DFT results

Q: What does PBEsol give for Ta2PdAl3 in P63/mmc?
A: The E_form is -0.5 eV/atom.

Task: estimate the r2SCAN result for Y2Zn17 in R-3m.
Answer: E_form -0.3 eV/atom
Experiment gives it a formation enthalpy of -533 kJ/mol, or -0.291 eV/atom (298 K, Zn vapour pressure).

Task: estimate the r2SCAN result for KAuO2 in Pmmm.
Answer: E_form -0.9 eV/atom

Task: estimate the r²SCAN+rVV10 result for CdBiSb in P1.
Answer: E_form 0.1 eV/atom

Q: What does r2SCAN give for Sr4Ta25O40 in P2/m?
A: The E_form is -2.7 eV/atom.

Task: estimate the r2SCAN result for CaHf2P3 in P-3m1.
Answer: E_form -1.4 eV/atom

Task: estimate the r2SCAN result for Mg4AgZn in I422.
Answer: E_form -0.1 eV/atom

Task: estimate the r²SCAN+rVV10 result for Nb3C2 in C2/m.
Answer: E_form -0.6 eV/atom

Q: What does HSE06 give for Ruddlesden-Popper Ba2ZrO4 in I4/mmm?
A: The E_form is -3.2 eV/atom.

Task: estimate the r²SCAN+U result for NaLaTiO4 in P4/nmm.
Answer: E_form -3.3 eV/atom

Q: What does r2SCAN give for Ta5Si3N in P63/mcm?
A: The E_form is -0.7 eV/atom.

Task: estimate the r²SCAN+U result for Al3CrO6 in R3.
Answer: E_form -3.1 eV/atom